## LaPb3 (Pm-3m), at 8 GPa
PBEsol results
bulk modulus: 91 GPa

## rock-salt CaTe (Fm-3m), at 1.5 GPa
PBEsol results
elastic constant C44: 18.83 GPa
VRH Poisson's ratio: 0.253
polycrystalline longitudinal sound velocity: 4.247 km s⁻¹
polycrystalline transverse sound velocity: 2.441 km s⁻¹
θ_D from the mean sound velocity: 259.5 K

## Cs2AgSbCl6 double perovskite (No. 225)
PBEsol results
calculated minimum direct band gap: 2.260 eV

## RuO2 (P42/mnm)
PET-OMAD-S (machine-learned potential) results
atomic volume: 10 Å3/atom
lab value: volume 10.46 Å³/atom (diffraction)